First-principles data

SevenNet-l3i5 (machine-learned potential) gives rhombohedral InAlO3 (space group R3, rhombohedral) a K0 of 141 GPa.
DFT-r2SCAN predicts that tetragonal Li2VSe2 (space group P-4m2, tetragonal) (P-4m2 ordering, 33% unlike pairs) (remark: doubtful: it includes the strain energy of another functional's geometry) has a relative energy taking the P-4m2 atomic ordering with 67% unlike-species pairs as zero of 48.37 meV per atom.
DFT-PBE gives orthorhombic Cu6InBi (space group Pmm2, orthorhombic) a longest In–X distance (X = first-shell neighbor) of 2.907 Å.
DFT-r2SCAN predicts that monoclinic Al2B4N5As (space group Cm, monoclinic) (remark: doubtful: the cells may differ in a second way, such as a distortion that only some of them made, so their differences needn't come from the stated change) has a DOS near EF (about ±0.4 eV) of 0.049 states/eV per atom.
DFT-PBE gives orthorhombic Si2GeSn (space group Pmm2, orthorhombic) (+3% equibiaxial strain in (001), other strain components zero) a lowest zone-center optical phonon frequency (negative if imaginary) of 85.13 cm^-1.
GLLB-SC predicts that beta-tridymite SiO2 (remark: doubtful) has a hole effective mass mh* harmonically averaged over directions of 1.593 m0.
DFT-r2SCAN predicts that orthorhombic YGa3InN5 (space group Imm2, orthorhombic) has a theoretical density of 7.168 g/cm3, an average nearest-neighbor distance of 2.144 Å, an a-axis length of 3.113 Å, a length of lattice vector b of 4.598 Å, a c of 15.63 Å and an average nearest-neighbor distance at the 6-coordinate Ga site of 2.183 Å.
PBE+D3 predicts that rhombohedral BiSbSe3 (space group R3m, rhombohedral) (remark: without LO-TO splitting) has a maximum zone-center phonon frequency (no LO-TO splitting) of 192 cm^-1.
DFT-PBE gives monoclinic La2Ir2Ga3Sb3 (space group Cm, monoclinic) a volume of 23 Å3/atom.
DFT-PBE gives tetragonal KMgSb (space group P4/nmm, tetragonal) a C33 of 33.59 GPa, a C44 of 11.32 GPa, an isotropic Poisson ratio (VRH) of 0.235, a longitudinal acoustic velocity (polycrystalline average) of 3.646 km/s, a S-wave velocity of the polycrystalline material of 2.144 km/s and a θD from elastic constants of 221.5 K.
In the lab, Ge (P63/mmc) shows a = 3.99, c = 13.107 Å (4-layer polytype, powder X-ray diffraction refinement). In the lab, Ge (α, Fd-3m) shows a density of 5.32 g/cm³. DFT-PBEsol predicts that 4H-Ge (space group P6_3/mmc, hexagonal) has an a-axis length of 4.015 Å, a c of 13.17 Å, a theoretical density of 5.248 g/cm3, an average nearest-neighbor distance of 2.458 Å, a min. Ge–1NN distance of 2.455 Å and a longest Ge–X distance (X = first-shell neighbor) of 2.479 Å.
DFT (LDA) gives orthorhombic Ta2NbC3 (space group Immm, orthorhombic) a volume of 11 Å3/atom.
PET-OMAD-S (machine-learned potential) gives GaGeSbTe4 (space group I-4m2) a lowest zone-center optical phonon frequency (negative if imaginary) of -71.03 cm^-1.
Experimentally, ZrO2 (phase not stated) has a band gap of 5.8 eV (indirect). PBEsol0 gives orthorhombic ZrO2 (space group Pca2_1, orthorhombic) a calculated Eg of 6.2 eV.
PBE+U gives orthorhombic CoNi2OF4 (space group Cmc2_1, orthorhombic) a ΔHf of -2.0 eV/atom.
SevenNet-l3i5 (machine-learned potential) gives cubic PtPbSi (space group F-43m, cubic) (remark: without LO-TO splitting) a maximum zone-center phonon frequency (no LO-TO splitting) of 132 cm^-1.